NiHg4 (space group #229), at 6 GPa by DFT-PBEsol -> volume per atom 20.4 Å³/atom
Na2Pb2Cl3I3 (space group #115), at 1 GPa by DFT (LDA) -> electron effective mass 0.34 m_e
Li2CdV2O7 (space group #139) by PBE+U -> volume per atom 10.5 Å³/atom
LaCoAl2 (space group #65), +3% biaxial strain parallel to (001), zero out-of-plane strain by DFT-PBE -> electronic density of states near the Fermi level (within about 0.2 eV) 0.992 states/eV per atom, elastic strain energy 20.63 meV atom⁻¹, average in-plane stress (tensile positive) 4.926 GPa
Mn6InZnN2 (space group #123) by DFT (LDA) -> electronic density of states near the Fermi level (within about 0.2 eV) 0.930 states/eV per atom, spin polarization near EF -14.01 %, maximum atom-resolved spin moment 1.058 μ_B; vs experimental value: Mn6InZnN2 (alloy, Pm-3m): ordered moment = 2.49 μB (for Mn, 10 K, neutron powder diffraction)
SC16 GaAs, at 4 GPa by Tersoff (force field) (remark: doubtful: the result may have an error that comes from the set-up or the analysis) -> lowest optical-branch frequency at the BZ center (negative for an imaginary mode) 70.54 cm^-1
Nb2Ru3 (space group #166) by RPBE -> ΔHf 0.10 eV per atom
Na2HgO2 (space group #139), +1.2% shear, axes [100] and [001] by DFT-PBE -> average distance from each atom to its closest neighbor 2.150 Å, smallest first-neighbour distance of mercury 2.011 Å, longest Hg bond length in the first coordination shell 2.011 Å
Sn2GePb (space group #25) by MS2 (remark: doubtful: it includes the strain energy of another functional's geometry) -> ΔHf 0.15 eV per atom
LaTaO4 (space group #13), ε = +1% along [001], all other strain components zero by DFT-r2SCAN -> hole conductivity effective mass (directional harmonic mean) 1.910 m_e, elastic strain energy 1.130 meV atom⁻¹, uniaxial stress σ (positive in tension) 2.612 GPa
WMo3S8 (space group Pmm2) by PET-OMAD-S+D3(BJ) (machine-learned potential) (remark: without LO-TO splitting) -> highest-frequency Γ mode without LO–TO splitting 469 cm^-1
In3Cu5O4 (space group #8), at 6 GPa by DFT-r2SCAN -> longest Cu bond length in the first coordination shell 1.869 Å, volumetric strain -6.731 %
Pd2Ge (space group #194) by TPSS (remark: doubtful: it includes the strain energy of another functional's geometry) -> ΔHf -0.44 eV per atom
SnGe6SeTe6 (space group #8), uniaxially strained by +4.5% along [100] by DFT-PBE -> volume per atom 29.1 Å³/atom
HfSnS4 (space group Cmmm) by DFT-PBEsol -> a 8.452 Å, unit-cell parameter b 8.590 Å, length of lattice vector c 3.718 Å, density ρ 5.235 g/cm^3, average distance from each atom to its closest neighbor 2.498 Å, smallest first-neighbour distance of sulfur 2.490 Å
NbNO (space group #109), at 8 GPa by GW (G₀W₀@PBEsol) -> calculated minimum direct band gap 2.239 eV; vs experimental value: NbNO (P21/c): band gap = 2.1 eV (film)
cubic HfO2 by SCAN -> calculated minimum direct band gap 4.272 eV; vs experimental value: HfO2 (phase not stated): smallest direct gap = 5.9 eV
Zr5CN4 (space group #12), biaxially strained by +2% in the (001) plane by DFT-PBEsol -> volume per atom 12.4 Å³/atom
Sb4S3Te3 (space group C2/m), +0.75% biaxial strain in the (100) plane by PBE+D3(BJ) -> longest Sb bond length in the first coordination shell 3.061 Å, lattice strain perpendicular to the (100) planes -0.728 %
AlBAs2 (space group #160) by DFT (LDA) -> calculated minimum direct band gap 0.748 eV
ScCu2 (space group #139), biaxially strained by +1.6% in the (001) plane by DFT (LDA) -> electronic density of states near the Fermi level (within about 0.2 eV) 0.368 states/eV per atom, mean Fermi velocity ⟨vF⟩ 5.190 10⁵ m/s, elastic strain energy 4.190 meV atom⁻¹, average in-plane stress (tensile positive) 2.938 GPa
CdMnSe2 (space group #8), biaxially strained by -0.8% in the (010) plane by DFT-PBEsol (remark: doubtful) -> hole conductivity effective mass (directional harmonic mean) 0.563 m_e
C40 HfSn2, biaxially strained by -1.2% in the (0001) plane by DFT-r2SCAN (remark: doubtful) -> elastic strain energy 5.047 meV atom⁻¹
MnPtNiIn (space group #216) by DFT-PBEsol -> ΔHf -0.20 eV per atom
Mg3ZnO4 (space group #166), uniaxially strained by -0.5% along [11-20] by DFT-PBE -> lowest optical-branch frequency at the BZ center (negative for an imaginary mode) 112.1 cm^-1
Cd3Zn3S4Se2 (space group #156) by PET-MAD-S 1.6 (machine-learned potential) -> ΔHf -0.85 eV per atom
WMo2N3 (space group #194) by DFT-r2SCAN -> density ρ 11.51 g/cm^3, average distance from each atom to its closest neighbor 2.171 Å, a 2.850 Å, length of lattice vector c 17.14 Å
CuTe2Br (space group #14), in the unit cell of CuTe2I by DFT (LDA) -> calculated minimum direct band gap 0.686 eV; vs experimental value: unstrained CuTe2Br (P21/c): optical gap = 1.2 eV (single crystal, 298 K, spectral reflectance)
MnTiO3-I, +3.38% shear, axes [1-100] and [11-20] by rigid-ion Morse (force field) -> elastic strain energy 3.627 meV atom⁻¹, τ 3.056 GPa
Al5B2P7 (space group #44) by DFT-PBEsol -> ΔHf -0.38 eV per atom
black As, uniaxially strained by -1.5% along [001] by PBE+D3(BJ) -> a 3.771 Å, unit-cell parameter b 10.82 Å, length of lattice vector c 4.215 Å, density ρ 5.787 g/cm^3, average distance from each atom to its closest neighbor 2.487 Å, smallest first-neighbour distance of arsenic 2.487 Å; vs experimental value: As (Cmce): a = 3.63, b = 10.96, c = 4.45 Å (diffraction, on the paper's own axes); unstrained As (arsenolamprite, Cmce): density = 5.577 g/cm³ (X-ray density)
CdZn4S5 (space group #156), biaxially strained by +1% in the (0001) plane by DFT-PBEsol -> electron effective mass 0.17 m_e